compound & space group & system & functional & remark & result & measured \\
\hline
IrRh2Pt & I-4m2 & - & MS0 & - & average volume per atom 13.9 Å³/atom & - \\
Ga3AlPAs3 & Pmm2 & ε_[010] = -0.75%, uniaxial & HSE06 & - & calculated Eg^dir 1.909 eV & - \\
MgCdSi2SbP3 & P1 & - & PBEsol & - & ΔHf -0.20 eV per atom & - \\
hexagonal Sb2Te & P-3m1 & -0.8% uniaxial strain along [1-100] & r2SCAN+D3(BJ) & - & average volume per atom 31.7 Å³/atom & - \\
Sr4AsI5 & C2/m & - & PET-OMat-S (machine-learned potential) & - & ΔHf -1.72 eV per atom & - \\
chalcopyrite CdGeAs2 & - & at 2 gigapascals & LDA & without LO-TO splitting & maximum zone-center phonon frequency (no LO-TO splitting) 275 cm⁻¹ & CdGeAs2 (I-42d) at ambient pressure: highest zone-centre phonon = 273.7 cm⁻¹ (room-temperature micro-Raman) \\
PbCl2 & P2_1/m & +1.5% equibiaxial strain in (100) & HSE06 & - & average volume per atom 30.8 Å³/atom & unstrained PbCl2 (Pnma): volume = 25.91 Å³/atom (diffraction) \\
AgIn3As2Se2 & P-4m2 & - & HSE06 & - & calculated Eg^dir 0.476 eV; orientationally averaged effective hole mass (harmonic average) 0.122 m0 & - \\
BaSrAgAuO4 & P-1 & - & HSE06 & doubtful & orientationally averaged effective hole mass (harmonic average) 0.580 m0 & - \\
CsMgTlF4 & I4mm & - & HSE06 & - & bulk modulus K 29 GPa & - \\
Ta3Ru & Pm-3n & cell parameters taken from Mo3Ru & r²SCAN & - & electron-phonon coupling parameter 0.377; electron mean free path at 300 K 6.387 nm & - \\
HgZn3S3Se & P3m1 & - & LDA & - & orientationally averaged effective hole mass (harmonic average) 0.285 m0 & - \\
HfGeO4 & I4_1/amd & - & MS1 & - & ΔHf -2.72 eV per atom & - \\
Na8Se3O & Pm-3m & - & PBEsol & - & ε(0) 9.9 & - \\
SnGe2SiO8 & P-4 & - & HSE06 & - & CBM effective mass 0.58 m0 & - \\
SrCaAg2Zn2Si4 & C222 & - & PBEsol & - & average volume per atom 18.5 Å³/atom & - \\
Ti4GaSi & I422 & - & HSEsol+SOC & - & average volume per atom 15.5 Å³/atom & - \\
Cu2ZnCl4 & I-42m & - & HSE06 & - & CBM effective mass 0.37 m0 & - \\
CdZn3S3Se & Pmm2 & - & PBEsol & - & orientationally averaged effective hole mass (harmonic average) 0.325 m0; Voigt–Reuss–Hill shear modulus 27.16 GPa; VRH-averaged elastic modulus E 72.20 GPa; Voigt-Reuss-Hill Poisson ratio ν_VRH 0.329; longitudinal sound velocity vl (polycrystalline) 4.757 km/s & - \\
In2PAs & P3m1 & -2.4% equibiaxial strain in (0001) & r²SCAN & - & lowest ω_opt(Γ) (< 0 if imaginary) 36.92 cm⁻¹ & - \\
Sr2P2O7 & C2/m & - & DD-RSH-CAM & - & calculated band gap 9.47 eV & - \\
KPS & P2_1/m & - & SevenNet-0 (machine-learned potential) & without LO-TO splitting & maximum zone-center phonon frequency (no LO-TO splitting) 515 cm⁻¹ & - \\
Y2ZnAl & Imm2 & - & vdW-DF3-opt1 & - & average DOS within approximately ±0.2 eV of the Fermi level 0.848 states/eV per atom; Fermi velocity averaged over the Fermi surface 2.830 10⁵ m/s; total energy with respect to the Fm-3m structure 72.49 meV per atom & - \\
Al7P5Sb2 & R3m & - & MS0 & - & orientationally averaged effective hole mass (harmonic average) 0.311 m0 & - \\
1T-PdSe2 & P-3m1 & at 5 gigapascals & rev-vdW-DF2 & - & average volume per atom 19.2 Å³/atom & PdSe2 (Pbca) at ambient pressure: volume = 21.20 Å³/atom (diffraction) \\
TiC & P-6m2 & - & HSE06 & - & average DOS within approximately ±0.2 eV of the Fermi level 0.111 states/eV per atom & - \\
MgZnPb2As4 & I-4 & - & r²SCAN & without LO-TO splitting & maximum zone-center phonon frequency (no LO-TO splitting) 302 cm⁻¹ & - \\
B4PAsSb2 & Pmm2 & - & HSE06 & - & calculated band gap 0.91 eV & - \\
MgPd5 & Cmmm & - & r²SCAN & without LO-TO splitting & maximum zone-center phonon frequency (no LO-TO splitting) 259 cm⁻¹ & - \\
Sr2PdSn3 & Cm & - & MACE-MPA-0 (machine-learned potential) & - & Voigt–Reuss–Hill shear modulus 17.04 GPa; VRH-averaged elastic modulus E 44.84 GPa; Voigt-Reuss-Hill Poisson ratio ν_VRH 0.316; longitudinal sound velocity vl (polycrystalline) 3.184 km/s; transverse elastic wave velocity in the polycrystal 1.651 km/s; θD from elastic constants 180.7 K & - \\
Cd3Mg3S5Te & P3m1 & - & r²SCAN & - & lowest ω_opt(Γ) (< 0 if imaginary) 21.30 cm⁻¹ & - \\
YCuP2 & I-4m2 & - & HSE06 & - & average DOS within approximately ±0.2 eV of the Fermi level 0.168 states/eV per atom; Fermi velocity averaged over the Fermi surface 6.050 10⁵ m/s & - \\